First-principles data

## 2H-WSSe in P63mc, sheet, 3 layers
PBE results
remark: doubtful
CBM depth below vacuum: 5.20 eV

## BiSb in R3m, (11-20) surface, 11.1 Å film
LAK results
CBM depth below vacuum: 4.19 eV

## indium gallium arsenide In₂GaAs₃ in #156, (112̄0)-oriented surface, 8.4 Å thick film
LDA results
CBM depth below vacuum: 4.11 eV

## rock-salt MgO(110) surface, 7.4 Å thick film
HSE06@PBE results
CBM depth below vacuum: 2.41 eV
expt.: MgO (Fm-3m): electron affinity = 1 eV

## SnPbSSe(112̄0) surface in #160, 8.5 Å thick film
LDA results
CBM depth below vacuum: 3.88 eV

## w-BN(112̄0) surface, 3.8 Å thick film
HSE06@PBE results
CBM depth below vacuum: 3.51 eV
expt.: BN (cubic, F-43m): electron affinity = -0.3 eV

## thortveitite-type In₂Ge₂O₇(110) surface in #12, 10.5 Å thick film
LDA results
CBM depth below vacuum: 6.25 eV

## zinc-blende CdSe in F-43m, (110) surface, 4.3 Å film
HSE06@PBE results
CBM depth below vacuum: 3.63 eV
expt.: CdSe (P63mc): electron affinity = 4.87 eV (photoemission ionisation energy minus band gap)

## zinc-blende AlAs(110) surface in #216, 22.3 Å thick film
PBEsol+D3 results
CBM depth below vacuum: 4.37 eV
expt.: AlAs (F-43m): electron affinity = 3.5 eV (300 K)

## wurtzite InAs in P63mc, (10-10) surface, 15.1 Å film
RPBE results
CBM depth below vacuum: 4.41 eV
expt.: InAs (F-43m): electron affinity = 4.9 eV (300 K)

## tetradymite-type Sb₂SeTe₂ in #166, free-standing 2D crystal, 1L nanosheet
PBEsol+D3 results
CBM depth below vacuum: 4.33 eV

## In₂SSe₂ in #8, free-standing 2D crystal, 2-layer slab
PBE+D3(BJ) results
remark: doubtful
CBM depth below vacuum: 5.50 eV

## As2Te3 in C2/m, sheet, 1 layer
PBE0@PBE results
CBM depth below vacuum: 3.66 eV

## Bi₃SbSe₃Te₃ in #6, free-standing 2D crystal, 1L nanosheet
PBEsol+D3(BJ) results
CBM depth below vacuum: 4.82 eV

## gallium phosphide GaP in #166, (0001)-oriented surface, 6.4 Å thick film
rSCAN results
CBM depth below vacuum: 3.07 eV
expt.: GaP (cubic, F-43m): electron affinity = 3.8 eV

## baddeleyite-type TaNO(001) surface, 5.2 Å thick film
PBE results
CBM depth below vacuum: 4.59 eV

## gallium aluminum nitride GaAlN₂ in #156, (112̄0)-oriented surface, 4.7 Å thick film
PBE results
CBM depth below vacuum: 3.79 eV

## magnesium cadmium zinc oxide MgCdZnO₃ in #8, (010)-oriented surface, 5.0 Å thick film
PBEsol results
CBM depth below vacuum: 4.05 eV

## wurtzite ZnO in P63mc, (10-10) surface, 8.4 Å film
PBEsol results
CBM depth below vacuum: 4.85 eV
expt.: electron affinity = 4.6 eV ((10-10) face)

## AlGaAsSb(112̄0) surface in #156, 4.1 Å thick film
LDA results
CBM depth below vacuum: 3.99 eV

## molybdomenite (PbSeO₃), free-standing 2D crystal, 2-layer slab
rev-vdW-DF2 results
CBM depth below vacuum: 2.90 eV

## GaAlP2 in P3m1, (11-20) surface, 7.8 Å film
LDA results
CBM depth below vacuum: 4.15 eV

## Ga₂NAs(112̄0) surface in #160, 5.4 Å thick film
PBEsol results
CBM depth below vacuum: 4.60 eV

## B2 KCl(110) surface in #221, 16.3 Å thick film
PBEsol results
CBM depth below vacuum: 1.36 eV
expt.: KCl (Fm-3m): electron affinity = 0.6 eV (published photoelectric threshold minus luminescence-excitation gap)

## Si₂N₂O(010) surface in #36, 11.0 Å thick film
PBEsol results
CBM depth below vacuum: 3.48 eV

## magnesium zinc selenide MgZnSe₂, (112̄0)-cut slab, ca. 8 Å thick
PBEsol results
CBM depth below vacuum: 3.66 eV

## Bi2Te2Se in R-3m, sheet, 2 layers
PBE0@PBE results
CBM depth below vacuum: 4.26 eV

## yttrium niobium oxide YNbO₄ in #13, (001)-oriented surface, 10.6 Å thick film
PBE results
CBM depth below vacuum: 3.74 eV

## Sn₃S₂Se₄ in #12, free-standing 2D crystal, 1L nanosheet
HSE06@PBE results
CBM depth below vacuum: 5.02 eV

## Janus PtSSe in P3m1, sheet, 2 layers
rev-vdW-DF2 results
remark: doubtful
CBM depth below vacuum: 5.49 eV

## Ga2S3 in R-3, (11-20) surface, 6.2 Å film
r2SCAN+rVV10 results
remark: doubtful: the cells may differ in a second way, such as a distortion that only some of them made, so their differences needn't come from the stated change
CBM depth below vacuum: 4.07 eV

## copper tantalum sulfide CuTaS₃ in #62, (001)-oriented surface, 17.5 Å thick film
PBEsol results
CBM depth below vacuum: 5.22 eV